DFT results

[BEEF-vdW] Na2ZnSn2S6 (Fdd2): unit cell dimension a = 13.201 Å, lattice constant b = 24.127 Å, lattice parameter c = 7.410 Å; vs measured: a = 12.951, b = 23.58, c = 7.285 Å (293 K, diffraction, on the paper's own axes)
[revPBE] AsI3 (No. 148) (remark: it relaxed far from the starting structure): unit cell dimension a = 9.067 Å, lattice parameter c = 31.995 Å; vs measured: a = 7.209, c = 21.436 Å (diffraction)
[PBE] ICl (No. 14) (remark: it relaxed far from the starting structure): unit cell dimension a = 12.322 Å, lattice constant b = 5.791 Å, lattice parameter c = 11.910 Å, unit cell parameter beta = 110.43 deg
[HSE06] Mg3Al2Si3O12 garnet: unit cell dimension a = 11.444 Å; vs measured: a = 11.441 Å (100 K, diffraction)
[AM05] hemimorphite (Zn4Si2O7(OH)2·H2O): unit cell dimension a = 8.462 Å, lattice constant b = 10.754 Å, lattice parameter c = 5.096 Å; vs measured: a = 8.366, b = 10.714, c = 5.113 Å (70 K, diffraction, on the paper's own axes)
[r2SCAN] LaVI5O16 (No. 14): unit cell dimension a = 7.521 Å, lattice constant b = 18.117 Å, lattice parameter c = 12.679 Å, unit cell parameter beta = 124.25 deg
[rVV10] MgCr2O4 (No. 63): unit cell dimension a = 2.863 Å, lattice constant b = 9.594 Å, lattice parameter c = 9.781 Å; vs measured: a = 2.851, b = 9.489, c = 9.679 Å (powder, X-ray diffraction, on the paper's own axes)
[vdW-DF2] Heusler Fe2MnSi: unit cell dimension a = 5.696 Å; vs measured: a = 5.664 Å (L2_1 full Heusler, 300 K, powder XRD)
[r2SCAN] TiCoSn (F-43m): unit cell dimension a = 5.933 Å; vs measured: a = 5.997 Å (C1_b half-Heusler, 298 K)
[LAK] CsCuS6 (P-1): unit cell dimension a = 7.370 Å, lattice constant b = 10.773 Å, lattice parameter c = 11.344 Å, α = 74.26 deg, unit cell parameter beta = 84.96 deg, lattice angle γ = 78.03 deg
[rev-vdW-DF2] C14 NbFe2: unit cell dimension a = 4.732 Å, lattice parameter c = 7.798 Å; vs measured: a = 4.83, c = 7.88 Å (C14 (MgZn2 type))
[BEEF-vdW] antifluorite K2O: unit cell dimension a = 6.551 Å; vs measured: a = 6.45 Å (cF12)